DFT results

At the r2SCAN level, Co5InAl4 [P4/mmm] shows a volume of 12.1 Å^3/atom.
According to r2SCAN, LiScHfO4 [Imma] has a volume of 12.4 Å^3/atom.
According to r2SCAN, MgRu2O6 [P-31m] has a volume of 10.9 Å^3/atom.
According to r2SCAN, Y6PtS5 [C2/m] has a volume of 21.9 Å^3/atom.
According to r2SCAN, Y2Ni3AuSn4 [P-4m2] has a volume of 20.0 Å^3/atom.
At the r2SCAN level, BaPtPuO6 [P-31c] shows a volume of 16.3 Å^3/atom.
According to r2SCAN, CrMn4Co10Ga5 [R-3m] has a volume of 11.5 Å^3/atom.
According to r2SCAN, YScInAl [F-43m] has a volume of 22.9 Å^3/atom.
According to r²SCAN+U+rVV10, K2WBr4F2 [C2/m] has a volume of 26.4 Å^3/atom.
According to r²SCAN+rVV10, InSnCl3 [R-3] has a volume of 30.3 Å^3/atom.
At the r²SCAN+rVV10 level, Tl2SnTeS5 [Cmc21] shows a volume of 26.5 Å^3/atom.
According to r2SCAN, Ti2Pd3Au3 [R32] has a volume of 16.2 Å^3/atom.
At the r2SCAN level, Hf4Zr2In3N3 [C2/c] shows a volume of 17.0 Å^3/atom.
According to r2SCAN, BaPtSn [P213] has a volume of 30.5 Å^3/atom.
According to r2SCAN, ZrNi8 [I4/mmm] has a volume of 11.6 Å^3/atom.
According to r2SCAN, Cs2KGaH6 [Fm-3m] has a volume of 17.3 Å^3/atom.
According to r²SCAN+U, Li3Cr3TiO8 [R-3m] has a volume of 9.5 Å^3/atom.
According to r2SCAN, NiRhPt2 [I4/mmm] has a volume of 13.9 Å^3/atom.
According to r2SCAN, Ta6CrGa2 [P-62m] has a volume of 16.7 Å^3/atom.
At the r²SCAN+rVV10 level, Rb2KSbCl6 [P21/c] shows a volume of 31.9 Å^3/atom.
At the r2SCAN level, Pd2AgAu [R3m] shows a volume of 16.1 Å^3/atom.
According to r2SCAN, BaRhSi3 [I4mm] has a volume of 19.4 Å^3/atom.
According to r²SCAN+U, schneiderhöhnite (Fe4As5O13) has a volume of 13.7 Å^3/atom. As measured, Fe4As5O13 (P-1) has a volume of 13.43 Å³/atom (diffraction).
According to r²SCAN+U, rhombohedral CeOF has a volume of 15.5 Å^3/atom.